According to r²SCAN+SOC, Ti3ZnAl2 (P4/mmm) has a density of states within about 0.2 eV of the Fermi level of 0.794 states/eV per atom.

According to r2SCAN meta-GGA, tetragonal Be<sub>2</sub>AuGaSe<sub>4</sub> (I-42m) has a lowest optical phonon at the zone centre (negative if imaginary) of 39.59 cm⁻¹.

According to revTPSS, tetragonal RuIr (P4/nmm) has a density of states within about 0.2 eV of the Fermi level of 0.872 states/eV per atom and a mean Fermi velocity of 6.479 10⁵ m/s.

At the r2SCAN meta-GGA level, GaIn2BP4 (Pm) shows a volume of 20.2 Å³ per atom.

According to r2SCAN meta-GGA, Cd4SSe3 (P3m1) has a volume of 28.0 Å³ per atom.

At the r2SCAN meta-GGA level, tetragonal Ag<sub>2</sub>CdSe<sub>4</sub> (I4<sub>1</sub>/a) (P = 4 GPa) (remark: doubtful: the cell's symmetry or starting geometry may have kept it from a lower structure) shows a volume of 21.7 Å³ per atom.

According to PET-OMAD-S (machine-learned potential), tetragonal Mg<sub>2</sub>AgAlSe<sub>4</sub> (I-42m) ((001) in-plane biaxial strain of +0.8%) has a volume of 25.2 Å³ per atom.

At the LMBJ level, BiInS2 (R3m) shows an electron effective mass of 0.29 electron masses.

At the r2SCAN meta-GGA level, tetragonal Ta<sub>2</sub>Pt (I4/mmm) (remark: without LO-TO splitting) shows a highest zone-center phonon of 179 cm⁻¹.

According to r²SCAN+D3(BJ)-ATM, monoclinic TaNb<sub>2</sub>Mo<sub>3</sub>Al<sub>2</sub> (C2) has a density of states within about 0.2 eV of the Fermi level of 0.884 states/eV per atom.

At the DFT (PBEsol) level, monoclinic Mg<sub>3</sub>NCl<sub>2</sub>I (Pm) shows a volume of 23.3 Å³ per atom.

When BaNi2P2 (I4/mmm) at ambient pressure is measured, a = 3.947, c = 11.82 Å. According to r2SCAN meta-GGA, BaNi2P2 (I4/mmm) (at 1.5 GPa) has a lattice constant a of 3.889 Å, a lattice constant c of 11.92 Å, a density of 5.832 g/cm³, a mean distance to the nearest neighbour of 2.448 Å, a shortest distance from Ba to its first shell of neighbours of 3.343 Å and a longest distance from Ba to its first shell of neighbours of 4.062 Å.

At the HISS+SOC level, monoclinic BaPtSb<sub>2</sub> (P2/m) shows a calculated band gap of 0.00 eV.

According to r2SCAN meta-GGA, orthorhombic RbKAlF<sub>5</sub> (Pmmm) (under +3% shear between [010] and [100]) has a mean distance to the nearest neighbour of 2.057 Å, a shortest distance from Al to its first shell of neighbours of 1.788 Å and a longest distance from Al to its first shell of neighbours of 1.860 Å.

At the DFT (PBEsol) level, orthorhombic CdLuNO (Pmma) shows a formation energy of -1.50 eV per atom.

According to DFT (PBEsol), monoclinic Mg<sub>2</sub>Zn<sub>2</sub>Se<sub>3</sub>Te (Pm) has a calculated smallest direct gap of 1.356 eV.

At the vdW-DF-C09 level, rhombohedral ZnSc<sub>4</sub>P<sub>4</sub>S (R3m) (remark: doubtful: it includes the strain energy of another functional's geometry) shows a formation energy of -0.92 eV per atom.

According to RPA@r²SCAN, SrCd2O3 (Immm) has a formation energy of -1.78 eV per atom.

According to TPSS, orthorhombic PtCd<sub>3</sub> (Pmmm) has a volume of 18.7 Å³ per atom.

At the GFN1-xTB (tight binding) level, orthorhombic B<sub>3</sub>N<sub>2</sub>P (Imm2) ((100) in-plane biaxial strain of +1.2%) shows an energy relative to the unstrained cell of 4.836 meV/atom and a mean in-plane stress, positive in tension of 8.141 GPa.

According to HSE06+D3, Ga2TeSe (P-6m2) has a volume of 27.8 Å³ per atom.

At the optPBE-vdW level, cubic Ba<sub>4</sub>Po<sub>3</sub>Te (Pm-3m) shows an electron effective mass of 0.38 electron masses.

According to SevenNet-0 (machine-learned potential), rhombohedral RbYIn<sub>2</sub>F<sub>6</sub> (R3) (remark: without LO-TO splitting) has a highest zone-center phonon of 427 cm⁻¹.

In the lab, unstrained BiVO4 (I41/amd) shows a volume of 14.63 Å³/atom (diffraction). According to revTPSS, tetragonal zircon bismuth vanadium tetraoxide (I4<sub>1</sub>/amd) (uniaxial strain ∥ [001]: +4.5%) has a volume of 14.7 Å³ per atom.

According to optB88-vdW, face-centered cubic platinum has a density of states within about 0.2 eV of the Fermi level of 1.952 states/eV per atom and a mean Fermi velocity of 3.973 10⁵ m/s.

At the r²SCAN+rVV10 level, cubic BaSrCaFeO<sub>6</sub> (F-43m) (remark: doubtful: it includes the strain energy of another functional's geometry) shows a formation energy of -2.46 eV per atom.

At the SevenNet-0 (machine-learned potential) level, monoclinic Lu<sub>3</sub>BiSb<sub>2</sub>O<sub>6</sub> (C2/m) shows a highest zone-centre vibration of the computed cell of 514.4 cm⁻¹ and an energy of mixing from LuBiO2 and LuSbO2 in the R-3m structure of -2.748 meV/atom.

According to HSE06 hybrid DFT, tetragonal CaZrIr<sub>2</sub> (P4/mmm) ((001) in-plane biaxial strain of -4.5%) has a volume of 17.8 Å³ per atom.

According to r2SCAN meta-GGA, Co3InAl2 (P4/mmm) has a volume of 12.4 Å³ per atom.

At the rMS-RPBEl level, orthorhombic V<sub>5</sub>Al (Cmmm) (P = 15 GPa) shows a volume of 12.7 Å³ per atom.

According to DFT (PBEsol), Rb3InH6 (Fm-3m) has a hole mass (harmonic mean over directions) of 1.677 m_e, a shear modulus (Hill average) of 3.77 GPa, a Young's modulus (Hill average) of 10.63 GPa, an elastic constant C11 of 39.60 GPa and an elastic constant C12 of 10.15 GPa.

According to r2SCAN meta-GGA, trigonal Ba<sub>2</sub>ZnH<sub>6</sub> (P-3m1) ((0001)-plane biaxial strain: +2.4%, cell clamped out of plane) has a mean distance to the nearest neighbour of 2.063 Å, a shortest distance from Ba to its first shell of neighbours of 2.741 Å and a longest distance from Ba to its first shell of neighbours of 2.927 Å.